Computed values

Task: estimate the GGA-PBEsol result for SnAuSb2 (Cmmm).
Answer: atomic volume 25.2 Å^3/atom

Task: estimate the PET-OMat-S (machine-learned potential) result for Zn3Ag2Au6 (C2/m).
Answer: atomic volume 17.0 Å^3/atom

Q: What does r²SCAN give for Ag2Te2S (C2/m)?
A: The atomic volume is 27.3 Å^3/atom.

Task: estimate the GGA-PBEsol result for AlSb (P42/mnm).
Answer: atomic volume 30.7 Å^3/atom
Experimentally, AlSb (F-43m) has a volume of 28.86 Å³/atom (diffraction).

Q: What does SevenNet-0 (machine-learned potential) give for Pt2Pd3Yb (Cmmm)?
A: The atomic volume is 18.3 Å^3/atom.

Q: What does GGA-PBEsol give for Cd2Ga8P8SeS (Pm)?
A: The atomic volume is 21.1 Å^3/atom.

Q: What does GGA-PBEsol give for PtGeTe (P213)?
A: The atomic volume is 20.4 Å^3/atom.

Task: estimate the DFT-LDA result for BaLi2P2 (Fmmm).
Answer: atomic volume 18.7 Å^3/atom

Task: estimate the r²SCAN result for Ga2LaGe2 (P-3m1).
Answer: atomic volume 22.8 Å^3/atom

Q: What does GGA-PBEsol give for CaCo2Sb2 (I4/mmm)?
A: The atomic volume is 19.4 Å^3/atom.

Q: What does DFT-LDA give for InAgMgS3 (Cm)?
A: The atomic volume is 23.0 Å^3/atom.

Q: What does GGA-PBEsol give for Au4Ti3 (I4/mmm)?
A: The atomic volume is 16.4 Å^3/atom.

Task: estimate the MACE-MPA-0 (machine-learned potential) result for SrZn2InGa (Imm2).
Answer: atomic volume 22.8 Å^3/atom

Q: What does r²SCAN give for Zn2RhBa (R3m)?
A: The atomic volume is 23.6 Å^3/atom.

Task: estimate the HSE result for anti-NiAs-type NbN.
Answer: atomic volume 10.4 Å^3/atom
As measured, NbN (P63/mmc) has a volume of 10.55 Å³/atom (diffraction).

Q: What does r²SCAN give for Nb3Cu (Pm-3n)?
A: The atomic volume is 16.6 Å^3/atom.

Task: estimate the optPBE-vdW result for NbRu (P4/mmm).
Answer: atomic volume 16.1 Å^3/atom
Experimentally, it has a volume of 15.21 Å³/atom (diffraction).

Q: What does GGA-PBEsol give for YPTe (P21/m)?
A: The atomic volume is 23.1 Å^3/atom.

Task: estimate the PET-OMat-S (machine-learned potential) result for PtNiCoSi3 (Pm).
Answer: atomic volume 12.6 Å^3/atom

Task: estimate the r²SCAN+D3(BJ) result for VLiSi2O6 pyroxene.
Answer: atomic volume 10.3 Å^3/atom
As measured, it has a volume of 10.33 Å³/atom (diffraction).

Q: What does r²SCAN+D3(BJ) give for ThNAt (P4/nmm)?
A: The atomic volume is 27.5 Å^3/atom.

Task: estimate the HSE result for SrAuZn (Pnma).
Answer: atomic volume 24.4 Å^3/atom

Task: estimate the GGA-PBEsol result for CuHg2InSe4 (Cm).
Answer: atomic volume 26.3 Å^3/atom

Task: estimate the GGA-PBEsol result for Au4GeSb3 (Pm-3m).
Answer: atomic volume 21.8 Å^3/atom